Simulation summary

- La2HgZrO6 in Pnnm: HSE06 hybrid DFT calculated E_gap 4.05 eV
- U3BC3 in P4/nmm, no. 129: r2SCAN meta-GGA calculated E_gap 0.00 eV
- Fe2HfBr10 in C2/m, no. 12: r2SCAN+rVV10 calculated E_gap 0.56 eV
- Li2ZnO2 in Pbcn: HSE06 hybrid DFT calculated E_gap 4.36 eV
- CeCoSi in P4/nmm, no spin: r2SCAN meta-GGA calculated E_gap 0.00 eV [expt.: CeCoSi (P4/nmm): band gap 0 eV (a metal, no gap)]
- KPt2Cd4 in P4/mmm: r2SCAN meta-GGA calculated E_gap 0.00 eV
- Ni2BeSi2 in P-3m1: r2SCAN meta-GGA calculated E_gap 0.00 eV
- Hf2Co3NiSi4 in P-4m2, no. 115, non-spin-polarized: r2SCAN meta-GGA calculated E_gap 0.00 eV
- BaGdCuSe3 in Cmcm: GGA-PBE calculated E_gap 1.08 eV [expt.: optical gap 1.96 eV (at an unstated temperature, by diffuse reflectance)]
- Ca2NiH6 in Fm-3m, no. 225: r2SCAN meta-GGA calculated E_gap 0.00 eV
- CdSiP2 in I-42d: HSE06 hybrid DFT calculated E_gap 2.02 eV [expt.: band gap 2.2 eV]
- BiOF in Cc: HSE06 hybrid DFT calculated E_gap 5.15 eV [expt.: BiOF (P4/nmm): optical gap 3.67 eV (from a Tauc plot for an indirect gap, at an unstated temperature, by diffuse reflectance, on a powder)]
- V7Al3 in Cm: r2SCAN meta-GGA calculated E_gap 0.00 eV
- LiAuF4 in P2_1/c, no. 14: HSE06 hybrid DFT calculated E_gap 4.17 eV
- SiPN3 in C2/c: HSE06 hybrid DFT calculated E_gap 3.10 eV
- Gd2Au3Bi3 in Imm2, no. 44: r2SCAN meta-GGA calculated E_gap 0.00 eV